Calculations on Y3Cu (Pnma) with r²SCAN yield a volume per atom of 27.6 Å³ per atom. Calculations on AlHfV (Imma, no. 74) with r²SCAN yield a volume per atom of 17.4 Å³ per atom. Calculations on Au<sub>3</sub>CaSr (Cmcm, no. 63) with r²SCAN yield a volume per atom of 25.5 Å³ per atom. With r²SCAN, we obtain for rock-salt cuprous chloride a volume per atom of 16.4 Å³ per atom. Experiment gives CuCl (P63mc) a volume of 21.25 Å³/atom (diffraction). Calculations on Ga<sub>2</sub>InSn (Cmcm, no. 63) with r²SCAN yield a volume per atom of 23.0 Å³ per atom. Calculations on CeLa<sub>2</sub>N<sub>4</sub>Np (P2/m, no. 10) with r²SCAN yield a volume per atom of 16.9 Å³ per atom. Calculations on InLa<sub>2</sub>Y (P4/mmm, no. 123) with r²SCAN yield a volume per atom of 31.3 Å³ per atom. Calculations on As<sub>3</sub>Hf<sub>2</sub>Sc (C2/m, no. 12) with r²SCAN yield a volume per atom of 20.5 Å³ per atom. Calculations on Ga<sub>6</sub>Mn<sub>2</sub>Sc<sub>3</sub> (Pnma, no. 62) with r²SCAN yield a volume per atom of 16.8 Å³ per atom. In experiments on it, the volume is 16.56 Å³/atom (diffraction). With r²SCAN, we obtain for Cu<sub>7</sub>Zn (Fm-3m, no. 225) a volume per atom of 11.7 Å³ per atom. With r²SCAN, we obtain for Mg<sub>2</sub>Y<sub>3</sub>Zn<sub>2</sub> (C2/m, no. 12) a volume per atom of 24.0 Å³ per atom. Calculations on Pu<sub>2</sub>Rb<sub>2</sub>Te<sub>6</sub>Zr (C2/m, no. 12) with r2SCAN+rVV10 yield a volume per atom of 39.4 Å³ per atom. Calculations on AuCa<sub>6</sub>Ga<sub>5</sub> (Cmmm, no. 65) with r²SCAN yield a volume per atom of 24.1 Å³ per atom. Calculations on NaO<sub>4</sub>RbS (P2<sub>1</sub>/m, no. 11) with r²SCAN yield a volume per atom of 15.0 Å³ per atom. Calculations on Ba<sub>2</sub>CeLi<sub>2</sub>S<sub>5</sub> (C2/m, no. 12) with r²SCAN yield a volume per atom of 24.7 Å³ per atom. With r2SCAN+U, we obtain for Li6CrO5Br (I-4m2) a volume per atom of 11.5 Å³ per atom. Calculations on PbCu<sub>2</sub>(AsO<sub>4</sub>)(OH)<sub>3</sub>·2H<sub>2</sub>O (P2<sub>1</sub>/c, no. 14) with r2SCAN+rVV10 yield a volume per atom of 10.2 Å³ per atom. Measurements on it find a volume of 9.75 Å³/atom (293 K, diffraction). Calculations on NP<sub>2</sub>V<sub>6</sub> (C2/m, no. 12) with r²SCAN yield a volume per atom of 11.8 Å³ per atom. With r2SCAN+rVV10, we obtain for Na2MgTe2 (Ibam) a volume per atom of 30.6 Å³ per atom. With r²SCAN, we obtain for Al<sub>8</sub>La<sub>3</sub>Ti (R3m, no. 160) a volume per atom of 21.0 Å³ per atom. Calculations on In<sub>8</sub>Pd<sub>4</sub>Sr (I4/mmm, no. 139) with r²SCAN yield a volume per atom of 20.8 Å³ per atom. Calculations on NiSr<sub>4</sub>Zn<sub>3</sub> (Pmm2, no. 25) with r²SCAN yield a volume per atom of 29.9 Å³ per atom. With r2SCAN+U, we obtain for YCrF7 (P21/c) a volume per atom of 13.3 Å³ per atom. Calculations on InK<sub>9</sub>Se<sub>7</sub> (P2<sub>1</sub>/c, no. 14) with r2SCAN+rVV10 yield a volume per atom of 32.4 Å³ per atom.